Compound  Space group  System  Functional  Remark  Result  observed
InS  -  two-dimensional crystal, εxx = +2.4%, other strain components zero, x ∥ shortest lattice vector  DFT-r2SCAN  -  ionization potential 6.59 eV  -
BrCl5Na6  Cmmm  ε_biax = -0.5% in the (010) plane  DFT-PBE  doubtful  direction-averaged hole mass mh (harmonic mean) 1.351 m₀  -
Ag2In  P63/mmc  P = 6 GPa  PET-OMat-S (machine-learned potential)  -  cell volume per atom 18.4 Å3/atom  -
Co5Y  P6/mmm  ε_biax = +0.75% in the (0001) plane  DFT-PBE  -  net magnetization 1.17 μ_B/atom  unstrained Co5Y (P6/mmm): saturation moment per atom = 1.383 μB (low-temperature magnetization)
Ca3CdF8  Pm-3m  -  PBE+D3  -  cell volume per atom 13.8 Å3/atom  -
CuPt-ordered GaInSb2  -  ε_biax = +1% in the (0001) plane  DFT (LDA)  -  cell volume per atom 31.2 Å3/atom  -
LuO8ScTa2  P2  +1.5% [001] uniaxial strain  DFT-PBE  -  direction-averaged hole mass mh (harmonic mean) 2.422 m₀; strain energy 1.626 meV/atom; uniaxial tensile stress (negative in compression) 3.011 GPa  -
rock-salt PbTe  Fm-3m  -  DFT-PBEsol  -  Poisson's ratio (Voigt–Reuss–Hill average) 0.247; speed of sound (longitudinal, polycrystalline) 3.126 km/s; isotropic aggregate VS 1.811 km/s; ΘD (elastic) 185.7 K  Poisson's ratio = 0.26, longitudinal speed of sound = 2900 m/s (NaCl type), transverse speed of sound = 1600 m/s (NaCl type), Debye temperature = 130 K (rock salt, 300 K)
Al2PAs  R3m  -  PET-OMat-S (machine-learned potential)  -  polycrystalline shear modulus in the Voigt-Reuss-Hill approximation 42.71 GPa; Young's modulus (Voigt–Reuss–Hill average) 107.4 GPa; elastic constant C11 138.2 GPa; elastic constant C12 45.53 GPa; elastic constant C13 36.98 GPa; elastic constant C33 147.8 GPa  -
CdMnSe2  P3m1  -  DFT-PBE  -  a 4.295 Å; lattice parameter c 6.955 Å; crystal density 4.861 g/cc; average nearest-neighbor distance ⟨dNN⟩ 2.585 Å  -
SSe2TeZr2  P3m1  -  PBE+D3(BJ)  -  cell volume per atom 24.7 Å3/atom  -
Cl2PPbSc  P-6m2  -  rVV10  -  theoretical band gap 0.75 eV  -
C2ILa3  P-3m1  -  DFT-PBEsol  -  cell volume per atom 24.3 Å3/atom  -
Fe6Li2Nd3  Im-3m  -  DFT-PBE  -  cell volume per atom 17.2 Å3/atom  -
Al2GaGdO6  R3  using the InGaAl2O6 cell parameters  DFT-PBE  -  average nearest-neighbor distance ⟨dNN⟩ 1.937 Å; ⟨dNN⟩ (Gd site, 6-fold coordination) 2.346 Å  -
GeHfNi  F-43m  ε_biax = -1% in the (001) plane  DFT-PBE  -  lowest zone-center optical phonon frequency (negative if imaginary) 186.2 cm⁻¹  -
CrN2Ta  P-6  -  DFT-PBE  doubtful  highest spin magnetic moment among all atomic sites 1.526 μB  -
B4SnZn  Pmmm  P = 16 GPa  optB88-vdW  -  cell volume per atom 9.9 Å3/atom  -
cubic SrHfO3  Pm-3m  at 2 GPa  rSCAN  -  cell volume per atom 13.6 Å3/atom  -
Bi2O6SrTi  R32  -  BLYP  -  enthalpy of formation -2.03 eV per atom  -
CuPt-ordered AlAs2Ga  -  +3% [1-100] uniaxial strain  DFT (LDA)  -  strain energy 7.110 meV/atom; uniaxial tensile stress (negative in compression) 3.421 GPa  -
B3NP2  Imm2  ε_biax = +2% in the (100) plane  PET-OMAD-S (machine-learned potential)  -  cell volume per atom 9.8 Å3/atom  -
GeSn  C2/m  +4.5% (010) biaxial strain, out-of-plane dimension fixed  PET-OMat-S (machine-learned potential)  -  lowest zone-center optical phonon frequency (negative if imaginary) 33.37 cm⁻¹  -
GeSi3  P3m1  +2.4% biaxial strain in the (0001) plane  DFT-PBE  -  ε⊥ (normal to the (0001) plane) -0.612 %  -
Cd5Zn3SSe7  R3m  -1.2% biaxial strain in the (0001) plane  PET-OMat-S (machine-learned potential)  -  cell volume per atom 26.6 Å3/atom  -
Al2O8SnW  Cm  +2.25% shear deformation between [100] and [010]  HSE06@PBE  -  theoretical band gap 3.82 eV  -
GaInO6Y2  P-6m2  +3.6% shear deformation between [11-20] and [0001]  DFT-PBE  -  average nearest-neighbor distance ⟨dNN⟩ 2.082 Å; smallest first-neighbour distance of oxygen 1.882 Å; maximum distance from O to its first-shell neighbors 2.338 Å  -
Y4Sc3InN8  P2/m  +2% uniaxial strain along [001]  DFT-PBEsol  doubtful  CBM effective mass 0.23 m₀  -
Co2FeNi  P4/mmm  ε_biax = -1% in the (100) plane  EAM (force field)  -  strain energy 0.778 meV/atom; average in-plane normal stress (+ tensile, − compressive) -1.373 GPa  -
O4SiSn  Cmmm  ε_biax = +1% in the (001) plane  DFT-PBEsol  -  theoretical min. direct gap 1.917 eV  -
O6Sr2TiZr  P4mm  using the Ba2ZrTiO6 cell parameters  DFT-HSE06  -  theoretical min. direct gap 4.114 eV  -
AlGa3O6  Cm  -  DFT-PBEsol  -  cell volume per atom 10.2 Å3/atom  -